Computed values

crystal	symmetry	theory	volume [Å³ per atom]	measured
NiMnSe2	Pmma, no. 51	r2SCAN+rVV10	17.7	-
AgSbSe2F6	C2/c	r2SCAN	18.2	volume = 18.30 Å³/atom (173 K, diffraction)
Zr5BeSn3	P63/mcm, no. 193	r2SCAN	20.8	-
Li4Ta2O7	I4/mmm	r2SCAN	10.4	-
RbTlCl2F2	Cmcm	HSEsol	25.2	-
CsTiCl3	P63/mmc	r2SCAN+rVV10	27.1	-
Y8As3I8	R-3m	r2SCAN+rVV10	32.6	-
Tl2TiO3	Cmcm, no. 63	PBE	21.0	-
Ba4P2O	Cmce, no. 64	r2SCAN+rVV10	31.4	-
TbNiGe3	Cmmm, no. 65	r2SCAN	17.9	-
Ra2SrTeO6	I4/m	PBEsol	16.2	-
Tl2AgFeF6	Fm-3m, no. 225	r2SCAN+rVV10	15.8	-